Calculated properties

compound  symmetry  theory  G-modulus [GPa]  E [GPa]  measured
RbBa2Bi2O7  I4/mmm  r2SCAN  54  137  -
InSc₅  Cmcm, orthorhombic  PBEsol  36  91  -
Au₅Ba₇  C2/m, monoclinic  r2SCAN  10  25  -
ceria (CeO2)  Fm-3m  r²SCAN+U  78  206  shear modulus = 82.7 GPa (cubic fluorite, ceramic, ultrasonic shear sound speed and XRD density), Young's modulus = 249 GPa (fluorite, polycrystal, 298 K)
CdHf₃N  Cmcm, orthorhombic  r2SCAN  87  219  -
Ag₂Ba₂Se₃  C2/m, monoclinic  r²SCAN+rVV10  21  54  -
SrYScTe4  Pnma  r2SCAN  23  58  -
ZnGaAsS  R3m  r2SCAN  42  106  -
Cr₂Nb₂C₃  C2/m, monoclinic  r2SCAN  152  373  -
PdMgLa₂O₆  P2₁/c, monoclinic  r2SCAN  76  195  -
Bi4Ir6O19  I23  r2SCAN  51  134  -
VPtO₄  Cmmm, orthorhombic  r²SCAN+U  113  297  -
Ag₂Mg₇  C2/m, monoclinic  r2SCAN  25  64  -
Ga₂GeO₄  Ama2, orthorhombic  r2SCAN  27  69  -
SnPd₆Hf  Fm3̄m, cubic  r2SCAN  76  201  -
ScIrSi  Pnma  r²SCAN+rVV10  100  254  -
TaTmC₂  R3̄m, rhombohedral  r2SCAN  177  424  -
Mg₃Na₂F₈  Cmcm, orthorhombic  r²SCAN+rVV10  43  108  -
Ti₂Cd₃O₇  Cmc2₁, orthorhombic  r2SCAN  62  165  -
Al6C3N2  R-3m  r2SCAN  120  294  -
Fe₂Mn₃  R3̄m, rhombohedral  r2SCAN  55  139  -
InBiS₄  P2/m, monoclinic  r²SCAN+rVV10  16  42  -
Th2S3-type Ti₂O₃  Pnma, orthorhombic  r2SCAN  162  403  Ti2O3 (R-3c): shear modulus = 94.5 GPa
Pd₂NiTe₂  Ibam, orthorhombic  r2SCAN  27  74  -